DFT results

We ran r²SCAN on InZrN2 (P4/nmm) and found that its theoretical bandgap energy is 0.0 eV.
When the (10-10) surface of V2Mo3Cr4 (P-3m1) (7.3 Å film) is calculated with HSE, the theoretical bandgap energy is 0.0 eV.
When a (11-20) slab of Sn2Pb2MgS5 (R3m) (d_slab = 4.0 Å) is calculated with HSE, the theoretical bandgap energy is 2.5 eV.
We ran HSE on Pt4Rh3Ru2 (C2/m) and found that its theoretical bandgap energy is 0.0 eV.
When a (110) slab of HgCu2SiS2Se2 (Fmm2) (d_slab = 5.6 Å) is calculated with GGA-PBEsol, the theoretical bandgap energy is 0.7 eV.
We ran HISS on a slab cut parallel to the (100) plane of SnPtSe (around 9 angstroms thick, outermost tin swapped out for silicon) and found that its theoretical bandgap energy is 0.7 eV.
We ran r²SCAN on a (110) slab of InCoIrSc (F-43m) (d_slab = 8.9 Å) and found that its theoretical bandgap energy is 0.0 eV.
When a slab cut parallel to the (10-11) plane of LaMg2As2 (thickness ≈ 10 Å, indices referred to the ordered cell, Sb substituted for the outermost As) is calculated with HSE, the theoretical bandgap energy is 0.0 eV.
When a 2D sheet of zirconium trisulfide (P2_1/m) (1 ML) is calculated with HSE06+D3, the theoretical bandgap energy is 2.0 eV. In experiments on bulk ZrS3 (P21/m), the optical gap is 2.0 eV (rounded literature value).
When ordered CdSe0.125S0.125Te0.75 (Pm) is calculated with HSE, the theoretical bandgap energy is 1.2 eV.
When Cu3MnTe4 (P-43m) is calculated with WC, the theoretical bandgap energy is 0.0 eV.
When BiMg2Li2As (P-4m2) is calculated with evGW0@r2SCAN, the theoretical bandgap energy is 1.3 eV.